rhombohedral calcium cyanamide (R-3m), +0.5% (0001) biaxial strain by DFT (PBEsol) -> average electron effective mass 0.60 m_0
monoclinic GePbSb2Se4Te (Cm) by PET-OMat-S (machine-learned potential) -> E_form -0.25 eV per atom
ScTaO4 (P-1), +1% uniaxial strain along [100] by HSEsol -> computed minimum direct band gap 4.990 eV
Mo3Mn3Sn2 (Pm) by MACE-MPA-0 (machine-learned potential) -> Hill shear modulus 46.96 GPa, Young's modulus (Voigt–Reuss–Hill average) 123.8 GPa
SnPt2S6, sheet by DFT (r2SCAN) -> VBM depth below vacuum 6.44 eV
orthorhombic Ag2CuSn (Pmm2) by PET-OMAD-S (machine-learned potential) (remark: without LO-TO splitting) -> ω_max(Γ) 181 cm⁻¹
tetragonal BaBi2Co2O (P4/mmm), -1.5% (001) biaxial strain by DFT (PBE) -> strain perpendicular to the (001) plane 2.086 %
hcp cobalt (P6_3/mmc) by DFT (r2SCAN) (remark: doubtful) -> average band velocity magnitude at E_F 3.775 10⁵ m/s
tetragonal Ba2HfO6Zr (P4/mmm) by DFT (r2SCAN) -> bulk elastic modulus 167 GPa
monoclinic Fe3Ni5Pt2 (C2/m), +3% (001) biaxial strain by DFT (PBE) -> atomic volume 12.6 A^3/atom
silicon phosphide, two-dimensional crystal, with the lattice vectors of GeP by HSE06@PBE -> computed energy band gap 2.37 eV
rhombohedral AlInO3 (R32), -2.4% (10-10) biaxial strain by DFT (PBE) -> strain energy per atom 12.86 meV per atom, average in-plane stress (tensile positive) -7.807 GPa
cubic Mg3O4Zn (P-43m) by HSE06@PBE -> computed energy band gap 4.31 eV
hexagonal GaHf5Sn3 (P6_3/mcm), -1% [1-100] uniaxial strain by DFT (r2SCAN) -> density of electronic states g(E) within roughly 0.4 eV on either side of the Fermi level 0.507 states/eV per atom
trigonal CdHgTe2 (P3m1) by DFT (PBEsol) (remark: doubtful) -> stiffness matrix element C44 10.47 GPa, polycrystalline Poisson's ratio ν (Hill average) 0.361, longitudinal sound speed in the polycrystalline material 2.919 km/s, polycrystalline transverse sound velocity 1.360 km/s, elastic Debye temperature θ_D 140.4 K
cubic H6MgTl2Zn (Fm-3m), +2.4% biaxial strain in (110), no Poisson relaxation by DFT (PBEsol) -> average distance from each atom to its closest neighbor 2.074 Å, shortest bond length from Tl to its first coordination sphere 2.765 Å, longest Tl–neighbour distance in the first coordination sphere 2.831 Å
cubic Ru2Ta (Fd-3m) by DFT (r2SCAN) -> density of electronic states g(E) within roughly 0.2 eV on either side of the Fermi level 1.179 states/eV per atom
cubic BiO3Ti (Pm-3m) by DFT (PBEsol) (remark: without LO-TO splitting) -> ω_max(Γ) 546 cm⁻¹
orthorhombic antimony sulfobromide (Pnma), +2.4% (100) biaxial strain by DFT (LDA) -> atomic volume 25.3 A^3/atom [experiment: unstrained SbSBr (Pnma): volume = 26.75 Å³/atom (diffraction)]
Cu2CdZnO4 (P4/mmm) by DFT (PBEsol) -> bulk elastic modulus 176 GPa
tetragonal Hf3O8Zr (P-4m2) by SCAN -> computed energy band gap 4.93 eV
InPbSi (P63/mmc) by DFT (r2SCAN) -> E_form 0.44 eV per atom
hexagonal AgSn2 (P6/mmm) by DFT (PBE) -> E_form 0.17 eV per atom
orthorhombic CdGa2Pb2 (Cmmm) by r²SCAN+D3(BJ) -> volumetric mass density 8.763 g/cc, average distance from each atom to its closest neighbor 2.876 Å, length of lattice vector a 3.258 Å, length of lattice vector b 25.31 Å, unit-cell edge length c 3.062 Å, mean bond length between the Pb site and its 8 nearest neighbours 3.201 Å
orthorhombic Nb2Pd3S8 (Pbam), -2.25% (001) biaxial strain by DFT (PBE) -> strain energy per atom 3.207 meV per atom, average in-plane stress (tensile positive) -1.124 GPa
Li2TaNbO6 (R-3) by DFT (r2SCAN) -> computed minimum direct band gap 3.458 eV
hexagonal InO3Sc (P6_3/mmc) by DFT (r2SCAN) -> atomic volume 12.8 A^3/atom
Ti3Mo5CN7 (Cm), +3.6% biaxial strain in the (010) plane by PET-OMAD-S (machine-learned potential) -> atomic volume 10.3 A^3/atom
hexagonal diamond Si (P63/mmc) by GFN1-xTB (tight binding) -> atomic volume 22.0 A^3/atom [experiment: Si (Fd-3m): volume = 20.02 Å³/atom (300 K, diffraction)]
Li3NbS4 (P-43m) by PET-OMat-S (machine-learned potential) (remark: without LO-TO splitting) -> ω_max(Γ) 470 cm⁻¹
cubic Bi3In4Sb (P-43m) by r²SCAN+D3(BJ)-ATM -> Hill shear modulus 17.04 GPa, Young's modulus (Voigt–Reuss–Hill average) 44.68 GPa, stiffness matrix element C11 54.66 GPa, stiffness matrix element C12 31.81 GPa, stiffness matrix element C44 22.27 GPa, polycrystalline Poisson's ratio ν (Hill average) 0.311
Bi2Sb2S3Te3 (Cm) by DFT (LDA) (remark: doubtful: it includes the strain energy of another functional's geometry) -> E_form -0.19 eV per atom